Computed values

EAM (force field) predicts that Cu₃Ag₂Pt (space group P6̄m2, hexagonal) (remark: without LO-TO splitting) has a top zone-centre optical mode of 218 cm-1.
PET-MAD-S 1.6 (machine-learned potential) gives Mo4Al3 (space group P6/mmm) (remark: without LO-TO splitting) a top zone-centre optical mode of 591 cm-1.
r²SCAN predicts that NaScTe₂ (space group P4̄2₁m, tetragonal) (remark: without LO-TO splitting) has a top zone-centre optical mode of 260 cm-1.
GGA-PBEsol gives Cd₂SrO₃ (space group P3̄m1, trigonal) (remark: without LO-TO splitting) a top zone-centre optical mode of 445 cm-1.
As measured, unstrained ZrSiO4 (zircon, tetragonal, I41/amd) has a highest zone-centre phonon of 1008 cm⁻¹ (Raman spectroscopy). r2SCAN+D3(BJ) gives zircon-type ZrSiO₄ ((110) biaxial strain, ε∥ = +4.5%, ε⊥ = 0) (remark: without LO-TO splitting) a top zone-centre optical mode of 896 cm-1.
r²SCAN gives L10 CoPt (space group P4/mmm) (+2.4% uniaxial strain along [110]) (remark: without LO-TO splitting) a top zone-centre optical mode of 215 cm-1.
rVV10 gives Mo₃WSe₈ (space group P6̄m2, hexagonal) (+1.5% [112̄0] uniaxial strain) (remark: without LO-TO splitting) a top zone-centre optical mode of 329 cm-1.
HSE06+D3(BJ) gives YBiO2I2 (space group P4mm) (+3% biaxial strain in the (001) plane) (remark: without LO-TO splitting) a top zone-centre optical mode of 462 cm-1.
rVV10 gives TeOF2 (space group Pca21) (remark: without LO-TO splitting) a top zone-centre optical mode of 690 cm-1.
GGA-PBEsol gives Zr₂HfN₃ (space group P6̄m2, hexagonal) (remark: without LO-TO splitting) a top zone-centre optical mode of 650 cm-1.
HSE gives CuIn2 (space group I4/mcm) (on the lattice of AuIn2) (remark: without LO-TO splitting) a top zone-centre optical mode of 123 cm-1.
GGA-PBEsol gives TiTe₂ (space group Fd3̄m, cubic) (remark: without LO-TO splitting) a top zone-centre optical mode of 256 cm-1.
SevenNet-l3i5 (machine-learned potential) predicts that PtS (space group P4₂/m, tetragonal) (under biaxial strain of -1.5% in the (001) plane) (remark: without LO-TO splitting) has a top zone-centre optical mode of 407 cm-1.
PET-OMat-S+D3(BJ) (machine-learned potential) gives MgB₂SeS₃ (space group Cm, monoclinic) (under biaxial strain of +2.25% in the (100) plane) (remark: without LO-TO splitting) a top zone-centre optical mode of 747 cm-1.
PET-MAD-S 1.6 (machine-learned potential) gives VTi₂Si₂Ge (space group Cmmm, orthorhombic) (remark: without LO-TO splitting) a top zone-centre optical mode of 371 cm-1.
r²SCAN gives LiAu₃Y₄ (space group P4/mmm, tetragonal) (under biaxial strain of +1.2% in the (001) plane) (remark: without LO-TO splitting) a top zone-centre optical mode of 323 cm-1.
HISS predicts that AlGaTaTi (space group Pmmm, orthorhombic) (remark: without LO-TO splitting) has a top zone-centre optical mode of 343 cm-1.
r²SCAN gives Zn₂Ni₃W (space group P4/mmm, tetragonal) (remark: without LO-TO splitting) a top zone-centre optical mode of 261 cm-1.
GGA-PBEsol predicts that ZnGaInO₄ (space group R3m, rhombohedral) (under biaxial strain of -2% in the (0001) plane) (remark: without LO-TO splitting) has a top zone-centre optical mode of 629 cm-1.
r²SCAN predicts that TiPd7 (space group Fm-3m) (+3% biaxial strain in the (001) plane) (remark: without LO-TO splitting) has a top zone-centre optical mode of 226 cm-1.
Experimentally, unstrained SiC (3C (zinc blende), F-43m) has a highest zone-centre phonon of 797.5 cm⁻¹ (292 K, FTIR reflectance). GGA-PBEsol predicts that β-SiC (under biaxial strain of -0.5% in the (111) plane) (remark: without LO-TO splitting) has a top zone-centre optical mode of 799 cm-1.
DFT-LDA predicts that BiAgSr (space group P6₃mc, hexagonal) (constrained to the CaAgBi lattice) (remark: without LO-TO splitting) has a top zone-centre optical mode of 164 cm-1.
HSE predicts that VTaNb (space group Imma, orthorhombic) (+4.5% [100]/[001] shear strain) (remark: without LO-TO splitting) has a top zone-centre optical mode of 318 cm-1.
GGA-PBEsol gives HgSnSTe (space group C2/m) (remark: without LO-TO splitting) a top zone-centre optical mode of 171 cm-1.